DFT results

At the PBEsol level, BaCuRuAs2 (space group I-4m2) (uniaxially strained by +1% along [001]) shows a DOS within ~0.2 eV of EF of 0.738 states/eV per atom.

Measurements on unstrained NaNO2 (Imm2) find an optical gap of 3.22 eV (77 K, optical absorption onset). At the HSE06@PBE level, NaNO2 (space group Imm2) (-0.8% uniaxial strain along [010]) shows a computed band gap of 4.4 eV.

According to PBE, LiAlTi2O6 (space group Pmm2) (remark: doubtful) has a me* of 2.12 m0.

According to PBEsol, CoPd3Ge2Si2 (space group Pm) has a density of 8.361 g/cm^3, an average nearest-neighbour interatomic distance of 2.394 Å, a lattice parameter a of 5.612 Å, a cell length b of 3.371 Å, a c-axis lattice parameter of 6.086 Å and a lattice angle β of the conventional cell of 90.50 °.

At the PBEsol level, a sheet of Zr2VWSe8 (strained +1.2% along both in-plane axes) (remark: not the ground state) shows a work function Φ of 5.1 eV.

At the HSEsol level, a sheet of CoCrS2Br2 shows a magnetic moment per atom of 0.5 Bohr magnetons per atom.

At the PBE level, ScInGaN3 (space group P-3m1) (in the ScInAlN3 lattice) shows an average nearest-neighbour interatomic distance of 2.205 Å and an average Ga-site bond length (6 nearest neighbors) of 2.161 Å.

At the r²SCAN level, Al3As2Sb (space group P3m1) shows a volume of 25 Å3/atom.

According to MACE-MPA-0 (machine-learned potential), YScN2 (space group P3m1) has an elastic modulus C44 of 141.1 GPa, a Voigt-Reuss-Hill Poisson ratio ν_VRH of 0.196, a polycrystalline longitudinal sound velocity of 8.562 km/s, a speed of sound (shear waves, polycrystal) of 5.266 km/s and a θD from the mean sound velocity of 732.7 K.

According to PBEsol+D3, half-Heusler lithium zinc arsenide (space group F-43m) has a bulk elastic modulus of 62 GPa.

Experiment gives Al0.5In0.5P (alloy, F-43m) a smallest direct gap of 2.69 eV (film, 5 K). According to GW (G0W0@PBEsol), CuPt-type InAlP2 has a computed band gap of 2.0 eV.

According to PBE, GeSiO4 (space group C222_1) (remark: doubtful) has a harmonic mean of the directional hole effective masses of 5.284 m0.